{"formula": "La2Rh4NiPtB2", "sg": "I4/mmm, tetragonal", "xc": "SevenNet-l3i5 (machine-learned potential)", "remark": "without LO-TO splitting", "highest zone-center phonon frequency [cm-1]": 575}
{"formula": "CsCl-type LiPd", "case": "(111) in-plane biaxial strain of +1%", "xc": "HSE06", "remark": "without LO-TO splitting", "highest zone-center phonon frequency [cm-1]": 370}
{"formula": "ordered GeS0.5Se1.5", "sg": "P-1, triclinic", "xc": "rVV10", "remark": "without LO-TO splitting", "highest zone-center phonon frequency [cm-1]": 288}
{"formula": "GaVO4", "sg": "F-43m", "xc": "r2SCAN+D3(BJ)", "remark": "without LO-TO splitting", "highest zone-center phonon frequency [cm-1]": 1048}
{"formula": "Cu3Ir4Ge2", "sg": "P-3m1, trigonal", "case": "at the lattice parameters of Cu3Co4Ge2", "xc": "MACE-MPA-0 (machine-learned potential)", "remark": "without LO-TO splitting", "highest zone-center phonon frequency [cm-1]": 306}
{"formula": "Ca2Fe4B4ON", "sg": "Cmmm", "xc": "PBEsol", "remark": "without LO-TO splitting", "highest zone-center phonon frequency [cm-1]": 1250}
{"formula": "ordered Zn0.5Hg0.5Se", "sg": "Cm, monoclinic", "case": "[001] axis strained by +2%, remaining dimensions unchanged", "xc": "r2SCAN", "remark": "without LO-TO splitting", "highest zone-center phonon frequency [cm-1]": 198}
{"formula": "InAl2N3", "sg": "P-3m1, trigonal", "case": "under 1.5 GPa pressure", "xc": "r2SCAN", "remark": "without LO-TO splitting", "highest zone-center phonon frequency [cm-1]": 734}
{"formula": "chalcostibite CuSbS2", "case": "under uniaxial strain of +1.2% in the [100] direction", "xc": "PET-OMat-S (machine-learned potential)", "remark": "without LO-TO splitting", "highest zone-center phonon frequency [cm-1]": 327, "observed": "CuSbS2 (chalcostibite, Pnma): highest zone-centre phonon 335 cm⁻¹ (film, Raman)"}
{"formula": "Cd3Sn2Se2Te3", "sg": "R3m, rhombohedral", "case": "at the lattice parameters of Pb3Sn2Se2Te3", "xc": "PBEsol", "remark": "without LO-TO splitting", "highest zone-center phonon frequency [cm-1]": 137}
{"formula": "In3Te4", "sg": "R-3m, rhombohedral", "xc": "r2SCAN+D3(BJ)", "remark": "without LO-TO splitting", "highest zone-center phonon frequency [cm-1]": 159}
{"formula": "TaPt2Al", "sg": "P4/mmm, tetragonal", "xc": "vdW-DF3-opt1", "remark": "without LO-TO splitting", "highest zone-center phonon frequency [cm-1]": 307}